Calculated properties

We ran AM05 on Sn3Pt3PdTi4Si (R3m, rhombohedral) and found that its harmonic mean of the directional hole effective masses is 0.778 m_0.
When ZrGe2Si3N8 (R-3m) is calculated with revPBE, the harmonic mean of the directional hole effective masses is 0.428 m_0 and the mixing enthalpy with respect to R-3m Ge3Si3N8 and R-3m Zr3Si3N8 is 82.17 meV/atom.
We ran PBE on SnGeSi2O8 (P1, triclinic) (remark: doubtful) and found that its harmonic mean of the directional hole effective masses is 6.382 m_0.
We ran PBEsol on MoW3Se4TeS3 (Pm, monoclinic) and found that its harmonic mean of the directional hole effective masses is 0.826 m_0.
When Zn3MgCd4Te8 (I-4m2, tetragonal) is calculated with PBE+rVV10L, the harmonic mean of the directional hole effective masses is 0.187 m_0.
When 3R-MoS2 (R3m) is calculated with non-SCC DFTB+LJ (tight binding), the harmonic mean of the directional hole effective masses is 0.687 m_0. Measurements on MoS2 (2H, P63/mmc) find a hole mass of 0.8 m_e (in the basal plane, 20 K, ARPES).
We ran PBEsol on NbTaLiNaO6 (R3, rhombohedral) and found that its harmonic mean of the directional hole effective masses is 2.307 m_0, its Hill shear modulus is 65.88 GPa, its modulus of elasticity (Hill average) is 164.0 GPa, its c11 is 200.1 GPa, its c12 is 47.88 GPa and its c13 is 62.99 GPa.
We ran PBEsol on SnLi4Ge3N4O4 (P1, triclinic) and found that its harmonic mean of the directional hole effective masses is 0.878 m_0 and its mixing enthalpy with respect to Pca21 LiSnNO and Pca21 LiGeNO is 5.781 meV/atom.